[rev-vdW-DF2] Mg4Mn4Si3Ge (I4mm), +0.5% uniaxial strain along [110] (remark: not the ground state; doubtful: the result may owe much to the strain of another method's geometry): net spin moment = 0.7 μB per atom
[BEEF-vdW] CsKPt3Se4 (Fmm2) (remark: doubtful): CBM effective mass = 0.78 m0
[HSE06] Ag2PbGeS2Se2 (C2): calculated electronic band gap = 2.1 eV
[HSE06] TaMo3Au2 (Amm2) (remark: doubtful: the cell and its end members may not have kept one structure): ΔE_mix vs. Fmmm Ta2Au and Fmmm Mo2Au = -51.11 meV atom⁻¹
[HSE03] Sr2ZrTiN4 (P4mm): calculated electronic band gap = 1.8 eV
[LDA] AgAl7 (Fmmm): density of states within about 0.2 eV of the Fermi energy = 0.349 states/eV per atom
[EAM (force field)] TiCoAl5 (P4/mmm) (remark: doubtful: it relaxed to a cell whose proportions differ from the given one's by over 8%): elastic constant C44 = 25.57 GPa, polycrystalline Poisson's ratio ν (Hill average) = 0.375, polycrystalline longitudinal sound velocity = 5.641 km/s, polycrystalline shear wave velocity = 2.526 km/s, θD from the mean sound velocity = 328.4 K
[MACE-MPA-0 (machine-learned potential)] NaCaLaBr6 (P3): elastic constant C44 = 17.76 GPa, polycrystalline Poisson's ratio ν (Hill average) = 0.330, polycrystalline longitudinal sound velocity = 3.281 km/s, polycrystalline shear wave velocity = 1.654 km/s, θD from the mean sound velocity = 180.1 K
[HSE06] double perovskite Sr2AlTaO6 (Fm-3m): cell length a = 7.779 angstrom, crystallographic density Dx = 6.761 g cm⁻³, mean nearest-neighbour distance = 2.088 angstrom, shortest bond length from Al to its first coordination sphere = 1.914 angstrom, longest Al bond length in the first coordination shell = 1.914 angstrom [experiment: a = 7.791 Å (double perovskite)]
[WC] Pt6Ge2S (P-62m) (remark: doubtful: it includes the strain energy of another functional's geometry): formation energy per atom = -0.2 eV atom⁻¹
[HSE06] NaClF2 (P63/mmc): calculated Eg^dir = 4.418 eV
[r2SCAN] LaPtGa2Al (Imm2): λep = 0.521, electron mean free path (EMFP) at room temperature = 6.318 nm
[LDA] Zr3CuAu2Ga3Sn3 (P-1): density of states within about 0.4 eV of the Fermi energy = 0.421 states/eV per atom
[DD-RSH-CAM] Sc2GaN3 (I4/mmm), +2% biaxial strain in the (001) plane: calculated electronic band gap = 1.8 eV
[r2SCAN] Z phase (TaCrN): density of states within about 0.2 eV of the Fermi energy = 0.339 states/eV per atom
[HISS+SOC] HfNiCuIn (F-43m), -1% biaxial strain in the (001) plane: cell volume per atom = 15 Å^3/atom
[PBEsol] Pb6CdSTe6 (R3m), +1.5% biaxial strain in the (0001) plane, other dimensions held: lowest zone-centre optic mode frequency (negative when imaginary) = 19.90 cm⁻¹
[r2SCAN] Ti6Ga2O (Fm-3m): polycrystalline longitudinal sound velocity = 6.399 km/s, polycrystalline shear wave velocity = 3.305 km/s, θD from the mean sound velocity = 448.9 K
[LDA] RbTaO3 (R-3): cell volume per atom = 15 Å^3/atom [experiment: RbTaO3 (C2/m): volume 16.53 Å³/atom (diffraction)]
[r2SCAN] Zn6TaV3O16 (Cm): cell volume per atom = 11 Å^3/atom
[PET-OMat-S (machine-learned potential)] PbSi2CGe2 (P3m1): shear modulus (VRH average) = 46.15 GPa, modulus of elasticity (Hill average) = 113.6 GPa, elastic constant C11 = 142.5 GPa, elastic constant C12 = 40.72 GPa, elastic constant C13 = 27.57 GPa, elastic constant C33 = 156.3 GPa
[r²SCAN+D3(BJ)] Cs4Li4Te3S (I4mm): calculated Eg^dir = 2.703 eV
[PBEsol] CsNbI6 (R-3m) (remark: without LO-TO splitting): highest optical phonon frequency at Γ = 178 cm⁻¹
[HSE06] K2P2SO5 (Imm2): calculated Eg^dir = 5.480 eV